Crystal & Space group & Case & Functional & Remark & Result & lab value \\
\hline
Sr$_{2}$TiRuO$_{6}$ & I4/m & at p = 20 GPa & TM & - & net spin moment 0.20 μB/atom & - \\
MgHgTe$_{2}$ & Cm & - & PBEsol & - & atomic volume 33.9 Å³ per atom & - \\
L12 TiPt3 & Pm-3m & at 8 GPa & PET-OMat-S (machine-learned potential) & - & atomic volume 14.9 Å³ per atom & TiPt3 (Pm-3m) at ambient pressure: volume = 14.80 Å³/atom (diffraction) \\
Au$_{3}$NbSe$_{2}$STe & Cm & - & LDA & - & atomic volume 25.8 Å³ per atom & - \\
WTa$_{2}$Al & P4$_{2}$/mmc & - & LDA & - & calculated band-gap energy 0.00 eV & - \\
TlAlPAs & R3m & - & MS2 & doubtful: it includes the strain energy of another functional's geometry & formation enthalpy -0.21 eV atom⁻¹ & - \\
Ca$_{4}$NiPt$_{3}$Ga$_{2}$ & Cm & - & PET-OMat-S (machine-learned potential) & - & shear modulus (VRH average) 33.12 GPa; isotropic Young's modulus in the Voigt–Reuss–Hill (VRH) scheme 86.60 GPa; maximum zone-centre phonon frequency ω$_{max}$ of the modelled cell 229.2 cm-1; energy of mixing ΔE$_{mix}$ (reference states: Ca$_{2}$Ni$_{2}$Ga and Ca$_{2}$Pt$_{2}$Ga, both in space group Immm) -8.176 meV/atom; Poisson's ratio (Voigt–Reuss–Hill average) 0.307; aggregate compressional wave velocity V$_{P}$ 4.010 km/s & - \\
Ba$_{2}$MgO$_{3}$ & Immm & - & PBEsol & doubtful: two programs disagree under PBEsol & atomic volume 16.6 Å³ per atom & - \\
GaAl$_{4}$P$_{4}$N & P1 & - & PBEsol & - & harmonic mean of the directional hole effective masses 0.419 m_0; shear modulus (VRH average) 53.62 GPa; isotropic Young's modulus in the Voigt–Reuss–Hill (VRH) scheme 136.6 GPa; maximum zone-centre phonon frequency ω$_{max}$ of the modelled cell 612.7 cm-1; energy of mixing ΔE$_{mix}$ (reference states: GaAl$_{4}$P$_{5}$ and GaAl$_{4}$N$_{5}$, both in space group I$\bar{4}$) 81.39 meV/atom; Poisson's ratio (Voigt–Reuss–Hill average) 0.274 & - \\
AlN & Fm-3m & - & PBEsol & - & mean electronic dielectric constant ε$_{∞}$ 5.154; κ$_{l}$,avg (300 K) 77.72 W m-1 K-1; average lattice thermal conductivity of the isotopically pure crystal at 300 K 77.79 W m-1 K-1; direction-averaged n(0) 2.270; double refraction (n$_{e}$ − n$_{o}$) 0.000 & AlN (2H, P63mc): thermal conductivity = 2.85 W/(cm K), or 285 W/(m K); AlN (P63mc): electronic permittivity = 4.6, refractive index = 2.1 \\
PdPt$_{3}$Te$_{4}$ & C2/m & - & HSE03 & - & calculated band-gap energy 0.00 eV & - \\
Na$_{2}$Li$_{2}$Zn$_{2}$SeS$_{3}$ & Cm & - & PBEsol & - & volumetric mass density 3.278 g/cm3; average nearest-neighbor distance 2.460 Å; unit-cell edge length a 15.26 Å; unit-cell edge length b 3.961 Å; lattice parameter c 6.863 Å; β (conventional cell) 116.7 deg & - \\
AgPtCuAl & Pmmm & - & r²SCAN & - & formation enthalpy -0.37 eV atom⁻¹ & - \\
Ga$_{6}$As$_{5}$Sb & P$\bar{4}$m2 & - & r²SCAN & - & lowest zone-center optical phonon frequency (negative if imaginary) 49.65 cm-1; κ$_{l}$,avg (300 K) 25.11 W m-1 K-1; κ$_{L}$ (⊥ c, 300 K) 28.40 W m-1 K-1; average lattice thermal conductivity of the isotopically pure crystal at 300 K 25.64 W m-1 K-1 & - \\
Pb$_{8}$S$_{3}$Se$_{4}$Te & R3m & - & PBE0 & - & calculated E$_{g}$ (direct) 1.389 eV & - \\
In$_{3}$Ga$_{3}$As$_{2}$Bi$_{4}$ & Pmm2 & in the unit cell of In$_{3}$Ga$_{3}$As$_{2}$Sb$_{4}$ & PBEsol & - & DOS within ~0.4 eV of E$_{F}$ 0.117 states/eV per atom & - \\